Calculated properties

Zr3AlC2 MAX phase (P63/mmc) | r²SCAN+rVV10 | formation energy -0.87 eV/atom
Ba<sub>2</sub>Ni<sub>2</sub>I (R-3m) | r²SCAN, with independent particles | extinction coefficient k of the film at 248 nm 0.91 | film n at 248 nm 1.88
ScTi<sub>2</sub>Al<sub>5</sub>(100) surface (P4/mmm) | PBEsol | surface formation energy 1.77 J m⁻²
C15 HfW2 (Fd-3m), (210) surface | r2SCAN | surface formation energy 3.42 J m⁻²
Mg<sub>3</sub>TeSe<sub>2</sub> (Cmc2<sub>1</sub>), temperature: 300, mass of: Te, mass: 79.0 | Boltzmann equation in r²SCAN, with Te's mass set to 79 | relative coherence contribution to the lattice thermal conductivity at 300 K (BTE, r2SCAN, one element's mass changed) 1.36 % | Γ<sub>4ph</sub>/Γ<sub>total</sub> of heat-carrying phonons at 300 K (r2SCAN, BTE, mass of one element changed) 16.6 % | κ-weighted median phonon MFP at 300 K with mass substitution on one element (Boltzmann transport, r2SCAN meta-GGA) 79.1 nm | κ<sub>L</sub> along a at 300 K (BTE, r2SCAN, one element's mass modified) 13.46 W/m-K | b-axis lattice thermal conductivity at 300 K (BTE, r2SCAN) with the atomic mass of one element changed 14.59 W/m-K | c-axis lattice thermal conductivity at 300 K from the Boltzmann transport equation in r2SCAN with the atomic mass of one element altered 15.96 W/m-K
Sr<sub>5</sub>Nb<sub>4</sub>O<sub>15</sub> (P-3c1) | Boltzmann equation in r²SCAN | fractional contribution of intermode tunnelling to κ<sub>ph</sub> at T = 300 K from the phonon Boltzmann equation in r2SCAN 40.12 % | mean phonon Γ/ω at 300 K (r2SCAN BTE) 3.69 %
CuCdAlTe<sub>3</sub> (C222<sub>1</sub>) | HSEsol | formation energy -0.49 eV/atom
strontium disilicide (P-3m1) | r2SCAN | rms group velocity of electrons at the Fermi energy 6.82 10⁵ m/s | plasma energy along the a direction 3.22 eV | b-axis plasma frequency 3.22 eV | ω<sub>p</sub> (E ∥ c) 2.46 eV
B1 zinc monoxide | r²SCAN with the gap of HSE06, with independent particles | extinction coefficient k of the film at 633 nm 0.00 | film n at 633 nm 2.12
YWN<sub>3</sub> (C2/c) | r2SCAN | magnetic moment per atom 0.00 μ_B/atom
Al<sub>2</sub>Si<sub>2</sub>O<sub>7</sub> (C2/c) | r²SCAN+U | formation energy -3.24 eV/atom [measured: Al2Si2O7 (phase not stated): formation enthalpy = -767.5 kcal/mol (298 K)]
ZnIn4P4S (R3m) | HSE06 | HSE06 conduction-band complexity factor 0.9 | effective mass m* of electrons along the axis of smallest mass from the HSE06 hybrid functional 0.12 m₀ | maximum eigenvalue of the electron effective mass tensor at the HSE06 level 0.12 m₀ | minimum same-k energy spacing from the lowest conduction band to the next near the conduction band minimum in HSE06 0.64 eV | assured HSE06 conduction-band complexity factor 0.9 | assured electron DOS mass m<sub>de</sub> calculated with the HSE06 hybrid functional 0.11 m₀
Hg<sub>2</sub>ZnS<sub>3</sub> (Cmc2<sub>1</sub>) | r²SCAN+rVV10 | bulk modulus B 68 GPa
Nb<sub>6</sub>Zn<sub>7</sub> (R-3m) | r²SCAN, for the best-conducting or the mean polarisation (remark: above a zero of ε1 at 0.17 eV that is too damped to count) | energy ħω_pl of the lowest plasma resonance (highest-conductivity or mean polarisation) 17.60 eV
AuAsS (Pca2<sub>1</sub>) | HSE06 | calculated band gap 0.76 eV
HfTi5C5 (C2/m) | r²SCAN with the coupling to phonons | γ (r2SCAN) 11.40 mJ/(mol K²)
AgCuAl<sub>2</sub>S<sub>4</sub> (I-42m) | HSE06 | formation energy -0.91 eV/atom
Bi<sub>3</sub>SbS<sub>6</sub>(001) surface (P2<sub>1</sub>/m) | r²SCAN+rVV10 | surface formation energy 0.32 J m⁻²
NdIr<sub>3</sub>B<sub>2</sub> (P6/mmm) | PBEsol | formation energy -0.64 eV/atom
Ba<sub>2</sub>Cd<sub>2</sub>As<sub>3</sub> (C2/m) | r²SCAN+rVV10 | bulk modulus B 48 GPa
TiNbAl2Ge2 (Amm2) | r2SCAN | density ρ 5.85 g cm⁻³ | decomposition energy ΔE<sub>d</sub> (compound minus competing phases) 91 meV/atom | cohesion energy 4.75 eV/atom | electronic DOS g(E<sub>F</sub>) 0.37 per eV per atom
Li<sub>5</sub>BiS<sub>4</sub> (Immm) | strained cells' stresses (r²SCAN) | longitudinal modulus M passed to AMSET 73 GPa
ordered Mg<sub>0.5</sub>Hg<sub>0.5</sub>O (R-3m) | r2SCAN | high-frequency dielectric constant ε<sub>∞</sub> (r2SCAN) 4.84
Ba<sub>4</sub>UN<sub>4</sub> (C2/m) | r2SCAN | cell volume per atom 26.7 A^3/atom
mullite-type Bi<sub>2</sub>Al<sub>4</sub>O<sub>9</sub> | r²SCAN with the gap of HSE06, with independent particles | extinction coefficient k of the film at 248 nm 0.07 | film n at 248 nm 2.47
dithallium tritelluride(001) surface (C2/c) | r2SCAN | surface formation energy 0.18 J m⁻²
CaY<sub>2</sub>S<sub>4</sub> (Pnma) | r²SCAN+rVV10 | calculated band gap 1.87 eV
PrMo2Si2C (P4/mmm) | r²SCAN+rVV10 | density ρ 6.90 g cm⁻³ | decomposition energy ΔE<sub>d</sub> (compound minus competing phases) -7 meV/atom | electronic DOS g(E<sub>F</sub>) 0.45 per eV per atom
TiHg (P4/mmm) | r2SCAN | cell volume per atom 18.6 A^3/atom [measured: volume = 18.29 Å³/atom (diffraction)]
Sc<sub>2</sub>Ti<sub>2</sub>O<sub>7</sub> (C2/m) | r²SCAN+rVV10 | bulk modulus B 147 GPa
SrCa<sub>2</sub>O<sub>3</sub> (P-3m1) | r2SCAN | κ<sub>L</sub> along a at 300 K (BTE, r2SCAN) 9.51 W/m-K | lattice thermal conductivity along the b axis at 300 K (BTE, r2SCAN) 9.51 W/m-K | c-axis phonon thermal conductivity κ<sub>ph</sub> at T = 300 K (Boltzmann transport equation, r²SCAN meta-GGA) 8.26 W/m-K | phonon mean free path at which the normalized cumulative κ<sub>L</sub> reaches 0.5 (BTE with r2SCAN, T = 300 K) 31.6 nm | κ<sub>L</sub> (avg., isotopically pure, 300 K, r2SCAN-BTE) 9.18 W/m-K | four-phonon contribution to the total scattering rate of heat-carrying phonons at 300 K (BTE, r2SCAN) 6.6 %
Sc<sub>3</sub>In<sub>2</sub>Te<sub>6</sub> (C2/m) | the Boltzmann equation for a metal (r²SCAN, scaled by Ziman's formula, with PBEsol's spin-orbit correction) | phonon-limited electrical resistivity at 77 K from the Ziman formula 20.16 micro-ohm cm